DFT results

tetragonal AgZn2AlS4 (silver zinc aluminum sulfide) (space group I-4, tetragonal); r2SCAN; cell volume per atom: 20.4 Å^3/atom
FeAlO3 (space group R3c); r2SCAN; cell volume per atom: 9.2 Å^3/atom [measured: FeAlO3 (Pna21): volume = 9.85 Å³/atom (298 K, diffraction)]
tetragonal CuZn2GaTe4 (copper zinc gallium telluride) (space group I-4, tetragonal); HSE06+D3; cell volume per atom: 26.9 Å^3/atom
rhombohedral HgCd2O3 (mercury cadmium oxide) (space group R-3m, rhombohedral); r2SCAN; cell volume per atom: 15.1 Å^3/atom
orthorhombic La-Ru-Sn compound LaRuSn2 (space group Cmcm, orthorhombic); r2SCAN; cell volume per atom: 23.6 Å^3/atom
cubic Lu3Os4Si13 (lutetium osmium silicide) (space group Pm-3n, cubic); r2SCAN; cell volume per atom: 16.6 Å^3/atom
cubic perovskite strontium titanium oxide; r2SCAN; cell volume per atom: 11.9 Å^3/atom [measured: volume = 11.91 Å³/atom (diffraction)]
Sc3Se4 (space group Cmmm); r2SCAN; cell volume per atom: 22.8 Å^3/atom
Nb4Mo3Ru (space group Pmmm); r2SCAN; cell volume per atom: 16.5 Å^3/atom
rhombohedral bismuth iron oxide (space group R3c, rhombohedral); r2SCAN; cell volume per atom: 12.4 Å^3/atom [measured: volume = 12.48 Å³/atom (diffraction)]
triclinic KSb2Se4 (space group P-1, triclinic); r2SCAN; cell volume per atom: 31.0 Å^3/atom
wurtsalt ZnZrN2; r2SCAN+rVV10; cell volume per atom: 12.2 Å^3/atom